Simulation summary

formula, space group, method, "volume in a learned potential, at its own relaxed structure [Å³ per atom]", "formation energy in a learned potential, at its own relaxed structures [eV per atom]", "energy above rivals in a learned potential, at its own relaxed structures [meV per atom]", lab value
ReF4, "C2/m, no. 12", "the learned potential PET-MAD, at its own relaxed structure and not DFT's", 15.04, -2.252, -110, -
ZnSc2O4, "Fd-3m, no. 227", "the learned potential PET-MAD, at its own relaxed structure and not DFT's", 11.84, -3.213, 31, -
CuPtSe2, "F-43m, no. 216", "the learned potential PET-MAD, at its own relaxed structure and not DFT's", 19.23, -0.089, 269, -
CaY2C4, "P2_1/m, no. 11", "the learned potential PET-MAD, at its own relaxed structure and not DFT's", 15.02, -0.389, 26, -
SrMnGa2O6, "P2_1/c, no. 14", "the learned potential PET-OMATPES, at its own relaxed structure and not DFT's", 11.02, -2.266, 74, -
GaTa3N6, "Cm, no. 8", "the learned potential PET-MAD, at its own relaxed structure and not DFT's", 12.31, -0.956, 189, -
Ti3Ga5Si10, "Cmmm, no. 65", "the learned potential PET-MAD, at its own relaxed structure and not DFT's", 17.31, -0.138, 137, -
Zr2P, Pnma, "the learned potential PET-MAD, at its own relaxed structure and not DFT's", 18.78, -1.211, 11, -
V2P3, "P6_3/mmc, no. 194", "the learned potential PET-OMATPES, at its own relaxed structure and not DFT's", 14.52, -0.637, 93, -
BiSe2, "P2_1/m, no. 11", "the learned potential PET-MAD, at its own relaxed structure and not DFT's", 29.55, -0.254, 110, -
Nb10Ge11, "C2, no. 5", "the learned potential PET-MAD, at its own relaxed structure and not DFT's", 16.70, -0.276, 162, -
ScRu3Au, "Cm, no. 8", "the learned potential PET-MAD, at its own relaxed structure and not DFT's", 15.88, -0.285, 112, -
SrCoSc2S6, "Cm, no. 8", "the learned potential PET-OMATPES, at its own relaxed structure and not DFT's", 19.70, -1.671, 74, -
Zr3N4, "Pmmm, no. 47", "the learned potential PET-MAD, at its own relaxed structure and not DFT's", 13.39, -1.686, 138, Zr3N4 (I-43d): volume = 10.94 Å³/atom (diffraction)
Ta4F, "Pmmn, no. 59", "the learned potential PET-MAD, at its own relaxed structure and not DFT's", 17.20, -0.676, 162, -
V3In, "Pm-3n, no. 223", "the learned potential PET-OMATPES, at its own relaxed structure and not DFT's", 15.13, 0.074, 74, -